Computed values

Task: estimate the r2SCAN+rVV10 result for the (10-14) face of PbBi₄Te₇ (space group P-3m1).
Answer: surface energy 0.42 J/m2

Task: estimate the r2SCAN result for NdMnIrSi2 (space group P4/nmm).
Answer: volume 18.0 Å³/atom

Task: estimate the r2SCAN result for interstitial P in HfGe (space group Pnma).
Answer: binding energy of one added P atom -2.86 eV, volume that one added P atom takes up 23.0 Å³ and change of the cell's net moment with one P atom added 0.00 μB

Task: estimate the r2SCAN result for Zn₃Al₂SeS₅ (space group R3).
Answer: formation energy -1.07 eV/atom

Q: What does r2SCAN give for the (11-21) face of NbAu₂ (space group P6/mmm)?
A: The work function is 4.26 eV.

Task: estimate the r2SCAN result for Bi₆TeO₁₂ (space group R-3).
Answer: electronic permittivity by r2SCAN 5.48

Experiment gives AlPO4 (P3221) a volume of 12.88 Å³/atom (298 K, diffraction).
Q: What does r2SCAN+U give for AlPO₄ (space group Pnma)?
A: The volume is 10.1 Å³/atom.

Task: estimate the r2SCAN result for hcp Hf (space group P6₃/mmc).
Answer: elongation of the equilibrium shape 1.02, flatness of the equilibrium shape 1, mean surface energy of the equilibrium shape 2.00 J/m², formation energy of a 5 nm particle 0.346 eV per atom, sphericity of the equilibrium shape 0.97 and share of the equilibrium shape on {0001} 8.5 %

Task: estimate the r2SCAN result for the As interstitial (Asᵢ) in AlRuO₄ (space group P2₁/c).
Answer: change of the cell's net moment with one As atom added 1 μB

Q: What does r2SCAN give for benitoite-type KCaP₃O₉?
A: The density is 2.50 g/cm³, the energy above competing phases is 1 meV/atom and the cohesive energy is 5.39 eV/atom.

Q: What does r2SCAN give for Mn3Co20B6 (space group Fm-3m)?
A: The elongation of the equilibrium shape is 1, the flatness of the equilibrium shape is 1, the mean surface energy of the equilibrium shape is 2.49 J/m², the formation energy of a 5 nm particle is 0.056 eV per atom and the sphericity of the equilibrium shape is 0.97.

Q: What does HSE06, as a correction to r2SCAN+rVV10 give for the (0001) face of lithium niobite (LiNbO₂)?
A: The ionisation energy by HSE06 is 1.39 eV and the electron affinity by HSE06 is -1.02 eV.

Q: What does PBEsol give for Zr₃Ge₂ (space group P4/mbm)?
A: The volume is 18.9 Å³/atom.

Task: estimate the HSE06 result for CuGeSiP₃ (space group Cm).
Answer: computed least direct gap 0.43 eV and computed band gap with spin-orbit coupling 0.37 eV

Q: What does r2SCAN give for LiTaO2 (space group P63/mmc)?
A: The density is 9.63 g/cm³, the energy above competing phases is -28 meV/atom and the cohesive energy is 6.39 eV/atom.

Task: estimate the r2SCAN result for the (010) surface of Gd2Si2O7 (space group P21/c).
Answer: surface energy 0.90 J/m2

Task: estimate the r2SCAN result for the (111) surface of Y8CrNi8Bi7 (space group F-43m).
Answer: surface energy 1.31 J/m2

Q: What does r2SCANh give for BaMg8Zn15S24 (space group P1)?
A: The volume is 21.3 Å³/atom.

Task: estimate the r2SCAN+rVV10 result for ZnBeTe₂ (space group P-4m2).
Answer: density 5.43 g/cm³, energy above competing phases 18 meV/atom and cohesive energy 3.12 eV/atom

Task: estimate the HSE06 with spin-orbit coupling result for AuBi2 (space group Pa-3).
Answer: computed band gap 0.00 eV

Q: What does r2SCAN give for Ir3Te8 (space group R-3)?
A: The density is 9.66 g/cm³, the energy above competing phases is 26 meV/atom, the cohesive energy is 3.88 eV/atom and the states at Fermi level is 0.30 per eV per atom.

Q: What does HSE06 give for MgTeO₄ (space group P2/c)?
A: The computed band gap is 3.62 eV.

As measured, InSbO4 (tetragonal, P42/mnm) has a density of 6.89 g/cm³ (calculated from lattice parameters).
Q: What does r2SCAN give for InSbO4 (space group P2/c)?
A: The density is 6.89 g/cm³, the energy above competing phases is 10 meV/atom and the cohesive energy is 4.43 eV/atom.

Task: estimate the r2SCAN result for ZrIrSi (space group Pnma).
Answer: density 10.75 g/cm³, energy above competing phases -117 meV/atom, cohesive energy 7.02 eV/atom and states at Fermi level 0.57 per eV per atom